Computed values

B2BeN2 in P63/mmc; r2SCAN; mean atomic volume 6 A^3/atom
Co3Ta2Te4Zr in P3m1; r2SCAN+rVV10; total magnetic moment per atom 0.0 μB/atom
CoO6V2 in C2/m; PBE; maximum local magnetic moment 2.34 μ_B; magnetisation μ0M 0.29 T; E(lowest non-FM order) − E(FM) 0.0 meV per magnetic atom; vs measured: ordered moment = 4.77 μB (for Co, including a large orbital part, at 4 K, by neutron diffraction, on a powder), saturation moment per atom = 0.5 μB (powder, in a saturating field, 2 K, SQUID-VSM)
Fe4O5 in I4/m; r2SCAN+U; enthalpy of formation -1.5 eV/atom
MnNaSe2 in Pm; HSE06; calculated direct band gap 1.06 eV
Cl2Mn in Pnnm; HSE06; total magnetic moment per atom 0.0 μB/atom
Rb2BaBr4 in I-42d; r2SCAN+rVV10; total magnetic moment per atom 0.0 μB/atom
BBe2Cl2NaO3 in R32; r2SCAN+rVV10; theoretical density 2.15 g/cm^3; formation energy ΔEcp relative to the most competing phases -23 meV/atom; energy of cohesion 5.48 eV/atom
matlockite-type EuFI; r2SCAN; calculated bandgap 1.5 eV
α-BeO4S; DD-r2SCANH; calculated bandgap 12.0 eV
B4PS3 in P2/m; r2SCAN, on the structure from HSE06; high-frequency dielectric constant calculated with r2SCAN 6.30
AgCl6Cs2Sb in P4mm; r2SCAN+rVV10; mean atomic volume 30 A^3/atom; vs measured: AgCl6Cs2Sb (Fm-3m): volume = 30.32 Å³/atom (213 K, diffraction)
CuLaS2 (11-1) surface in P21/c, against: water; r2SCAN; ionisation potential from a semi-local functional 4.97 eV; depth of the conduction band minimum below the vacuum level in semilocal DFT 3.40 eV
Ba3AuBiI2 in P4/mmm; HSE06; mean atomic volume 49 A^3/atom
Ni4Os3Ta5 in P4/mmm; r2SCAN; theoretical density 16.46 g/cm^3; energy of cohesion 7.23 eV/atom; N(EF) 0.54 per eV per atom
CuF4K in C2/c; r2SCAN+rVV10; theoretical density 3.74 g/cm^3; formation energy ΔEcp relative to the most competing phases -13 meV/atom; energy of cohesion 3.66 eV/atom
AlH3 in R-3c; r2SCAN; mean atomic volume 8 A^3/atom; vs measured: AlH3 (Pnnm): volume = 9.52 Å³/atom (293 K, diffraction)
orthorhombic Se2Si; r2SCAN+rVV10; calculated direct band gap 2.22 eV
AgCs2S4Ta in F222; r2SCAN+rVV10; enthalpy of formation -1.2 eV/atom
Cl3Ti in C2/m; r2SCAN+U+rVV10; enthalpy of formation -1.9 eV/atom; vs measured: Cl3Ti (phase not stated): formation enthalpy = -172.3 kcal/mol (298 K, reduction equilibria)
Br6InLuSr in P-31c; PBE; enthalpy of formation -1.7 eV/atom
Cl4CoNa2 in Pnma; r2SCAN+U+rVV10; transport spin polarization for the optimal current direction 0.0 %; largest altermagnetic splitting between spin-up and spin-down bands 0.00 eV; avg. altermagnetic splitting ΔE_avg 0.000 eV; energy gain of the most stable altermagnetic configuration over the lowest non-altermagnetic one -0.5 meV per magnetic atom
CaCl2 in P-3m1; vdW-DF3-opt2; theoretical density 2.26 g/cm^3; formation energy ΔEcp relative to the most competing phases 28 meV/atom; vs measured: CaCl2 (hydrophilite, Pnnm): density = 2.152 g/cm³ (given as specific gravity)
TaSbIF7 in P21; r2SCAN+rVV10; enthalpy of formation -2.8 eV/atom
PbFCl-type BaFI; HSE06+D3; enthalpy of formation -3.2 eV/atom
c-BP; PBE; bulk modulus 162 GPa; vs measured: bulk modulus = 173 GPa
CaCuF7Na2 in Imma; r2SCAN; enthalpy of formation -2.9 eV/atom
Br6Li3Mo in P31m; r2SCAN+D4; theoretical density 3.70 g/cm^3; formation energy ΔEcp relative to the most competing phases 61 meV/atom
FHfN in P4/nmm; PBE; theoretical density 8.50 g/cm^3; formation energy ΔEcp relative to the most competing phases 28 meV/atom; energy of cohesion 6.78 eV/atom
half-Heusler MgCuSb in F-43m; r2SCAN; bulk modulus 75 GPa
AgCuLa2Sb4 in P-4m2; r2SCAN; G 32 GPa; Young's modulus E 82 GPa
BaO2Zn in P3121; r2SCANh; calculated direct band gap 3.72 eV; theoretical density 5.83 g/cm^3; formation energy ΔEcp relative to the most competing phases -12 meV/atom